Relaxed structures from a DFT study of interstitial Zn in ZrSiO4 (I41/amd)

They can include metastable forms and reference structures, such as a clean host or a free molecule. Learned potentials proposed many of the starting structures, and made any amorphous part.

A periodic cell (O64Si16ZnZr16, charge -1, atomic moments summing to 0.8 μB), relaxed in r2SCAN:
97
Lattice="6.6226 -6.6226 5.988 6.6226 6.6226 5.988 -6.6226 -6.6226 5.988" pbc="T T T"
O -1.22 -1.634 2.685
O 1.229 -1.597 2.695
Si -0.001 -1.614 3.747
Zr 3.303 1.836 3.805
O 3.364 -2.727 4.169
O 3.361 -0.276 4.186
O 0.028 -2.84 4.82
O -0.017 -0.412 4.838
Si 3.421 -1.481 5.226
Zr -0.107 -5.133 5.253
Zn 1.882 -3.532 5.609
O 4.614 -4.97 5.714
O -4.553 -4.925 5.687
O -2.148 -4.878 5.683
O 2.092 1.686 5.716
O 4.543 1.738 5.707
O 2.125 -1.631 6.262
O 4.572 -1.556 6.345
Si 3.237 -5.096 6.635
Zr 6.582 5.009 6.739
Si -3.346 -4.924 6.768
Zr -0.055 -1.61 6.766
Zr 6.66 -1.624 6.769
Si 3.323 1.68 6.776
O -0.012 -6.18 7.21
O 6.656 -6.165 7.179
O -0.034 -3.713 7.19
O 6.658 -3.711 7.205
O 6.669 0.474 7.184
O 6.651 2.918 7.214
O -3.313 -6.15 7.811
O 3.35 -3.779 7.816
O 3.311 0.424 7.809
O 3.307 -6.159 7.913
O -3.332 -3.71 7.852
O 3.362 2.868 7.874
Zr 3.301 -8.266 8.247
Zr -3.308 -8.225 8.23
Si -0.02 -4.932 8.259
Si 6.639 -4.949 8.254
Zr 3.349 -1.685 8.266
Si 6.671 1.683 8.274
O -1.146 -1.733 8.609
O 1.218 -8.265 8.713
O -1.216 -8.246 8.682
O 5.424 -1.674 8.672
O 1.259 -1.646 8.665
O 7.86 -1.601 8.688
O 5.423 -4.971 9.324
O 7.857 -4.957 9.332
O -1.236 -4.91 9.336
O 1.201 -4.925 9.326
O 5.415 1.627 9.307
O 7.874 1.652 9.376
Zr 3.321 -4.945 9.711
Si 6.636 -1.716 9.744
Si 0.027 -1.644 9.733
Si -0.008 -8.242 9.765
Zr 10.012 1.56 9.778
Zr 3.319 1.674 9.752
O 10.397 -0.478 9.91
O 3.319 -9.476 10.172
O 3.304 -7.03 10.193
O 3.328 -2.844 10.165
O 9.823 -2.71 10.234
O 3.339 -0.414 10.178
O -0.01 -9.455 10.842
O -0.006 -7.014 10.826
O 6.626 -2.936 10.796
O -0.013 -2.84 10.831
O 0.021 -0.408 10.783
O 6.593 -0.551 10.854
Zr 0 -11.555 11.249
Si 3.303 -8.256 11.236
Zr 6.619 -4.961 11.247
Si 3.313 -1.633 11.25
Zr 0.012 -4.927 11.255
Si 9.839 -1.313 11.271
O 9.133 0.356 11.555
O 2.088 -4.883 11.651
O 4.536 -4.93 11.668
O 2.087 -8.274 12.301
O 4.532 -8.264 12.301
O 4.528 -1.652 12.325
O 2.078 -1.625 12.302
O 11.111 -1.495 12.331
O 8.696 -1.846 12.397
Si 3.304 -4.908 12.731
Zr 6.651 -1.681 12.766
O 6.627 -6.179 13.191
O 6.616 -3.743 13.167
O 3.273 -6.171 13.735
O 3.311 -3.71 13.825
Zr 3.349 -8.25 14.236
Si 6.649 -4.944 14.245
O 5.445 -4.896 15.312
O 7.876 -4.94 15.297
